{"compound": "beta-diplatinum silicide", "system": "-3% [1-100] uniaxial strain", "method": "DFT (PBEsol)", "unit-cell edge length a [angstrom]": 6.379, "unit cell dimension c [angstrom]": 3.585, "mass density [g/cm³]": 16.10, "average nearest-neighbour interatomic distance [angstrom]": 2.406, "shortest bond length from Si to its first coordination sphere [angstrom]": 2.354, "longest Si–neighbour distance in the first coordination sphere [angstrom]": 2.560, "lab value": "unstrained Pt2Si (β, Fe2P type, P-62m): a = 6.54, c = 3.606 Å, density = 16.271 g/cm³ (X-ray density)"}
{"compound": "Al3BN4", "space_group": "Pm, no. 6", "system": "at p = 8 GPa", "method": "DFT (PBE)", "unit-cell edge length a [angstrom]": 4.752, "lattice constant b [angstrom]": 2.967, "unit cell dimension c [angstrom]": 5.172, "mass density [g/cm³]": 3.365, "average nearest-neighbour interatomic distance [angstrom]": 1.723, "shortest bond length from Al to its first coordination sphere [angstrom]": 1.823}
{"compound": "cubic Ba2BiTaO6", "system": "+2% [111] uniaxial strain", "method": "DFT (PBEsol)", "unit-cell edge length a [angstrom]": 8.583, "mass density [g/cm³]": 7.993, "average nearest-neighbour interatomic distance [angstrom]": 2.214, "shortest bond length from O to its first coordination sphere [angstrom]": 1.983, "longest O–neighbour distance in the first coordination sphere [angstrom]": 1.983, "average strain perpendicular to the loading direction [%]": -0.787}
{"compound": "spinel magnesium chromite", "method": "DFT (PBEsol)", "remark": "not the ground state", "unit-cell edge length a [angstrom]": 8.330, "mass density [g/cm³]": 4.420, "average nearest-neighbour interatomic distance [angstrom]": 1.979, "shortest bond length from Mg to its first coordination sphere [angstrom]": 1.975, "longest Mg–neighbour distance in the first coordination sphere [angstrom]": 1.975, "lab value": "a = 8.305 Å (spinel), density = 4.43 g/cm³ (spinel, given as specific gravity)"}
{"compound": "WReO6", "space_group": "P4/mmm", "system": "+3% uniaxial strain along [001]", "method": "DFT (PBEsol)", "unit-cell edge length a [angstrom]": 5.346, "unit cell dimension c [angstrom]": 3.899, "mass density [g/cm³]": 6.945, "average nearest-neighbour interatomic distance [angstrom]": 1.897, "longest O–neighbour distance in the first coordination sphere [angstrom]": 1.949, "average strain perpendicular to the loading direction [%]": -0.201}
{"compound": "AlGaP2", "space_group": "P-4m2", "system": "P-4m2 order with 22% unlike pairs", "method": "DFT (PBEsol)", "unit-cell edge length a [angstrom]": 3.863, "unit cell dimension c [angstrom]": 16.36, "mass density [g/cm³]": 3.237, "average nearest-neighbour interatomic distance [angstrom]": 2.363}
{"compound": "Dy4MnSe7", "space_group": "Cm, no. 8", "method": "DFT (PBE)", "unit-cell edge length a [angstrom]": 13.11, "lattice constant b [angstrom]": 3.971, "unit cell dimension c [angstrom]": 12.03, "conventional unit-cell parameter β [deg]": 105.4}
{"compound": "CsK3Hg4Sb4", "space_group": "P2/m, no. 10", "system": "+1.5% [100] uniaxial strain", "method": "DFT (PBE)", "unit-cell edge length a [angstrom]": 8.640, "lattice constant b [angstrom]": 4.863, "unit cell dimension c [angstrom]": 10.91, "mass density [g/cm³]": 5.577, "average nearest-neighbour interatomic distance [angstrom]": 3.181, "shortest bond length from Hg to its first coordination sphere [angstrom]": 2.819}
{"compound": "Zn3Ga2O6", "space_group": "R3m, no. 160", "system": "under biaxial strain of -1% in the (0001) plane", "method": "DFT (PBE)", "unit-cell edge length a [angstrom]": 3.207, "unit cell dimension c [angstrom]": 42.43, "mass density [g/cm³]": 5.689, "average nearest-neighbour interatomic distance [angstrom]": 1.971, "shortest bond length from Ga to its first coordination sphere [angstrom]": 1.851, "longest Ga–neighbour distance in the first coordination sphere [angstrom]": 2.092}
{"compound": "Si4CSn3", "space_group": "Pm, no. 6", "system": "at p = 1 GPa", "method": "DFT (r2SCAN)", "unit-cell edge length a [angstrom]": 5.625, "lattice constant b [angstrom]": 3.853, "unit cell dimension c [angstrom]": 8.010, "mass density [g/cm³]": 4.596, "average nearest-neighbour interatomic distance [angstrom]": 2.232, "shortest bond length from Si to its first coordination sphere [angstrom]": 1.900}
{"compound": "HfFe6Ge6", "space_group": "P6/mmm, no. 191", "system": "ferromagnetic (0001) sheets with alternating magnetization", "method": "DFT (PBEsol)", "unit-cell edge length a [angstrom]": 4.967, "unit cell dimension c [angstrom]": 7.972, "mass density [g/cm³]": 9.255, "average nearest-neighbour interatomic distance [angstrom]": 2.485, "lab value": "HfFe6Ge6 (P6/mmm): a = 5.016, c = 8.038 Å (diffraction)"}
{"compound": "niobium diarsenide", "space_group": "C2/m, no. 12", "method": "DFT (r2SCAN)", "unit-cell edge length a [angstrom]": 9.372, "lattice constant b [angstrom]": 3.414, "unit cell dimension c [angstrom]": 7.837, "mass density [g/cm³]": 7.386, "average nearest-neighbour interatomic distance [angstrom]": 2.609, "conventional unit-cell parameter β [deg]": 119.5, "lab value": "a = 9.356, c = 7.797 Å (monoclinic C12/m1, powder XRD, on the paper's own axes), density = 7.41 g/cm³ (monoclinic)"}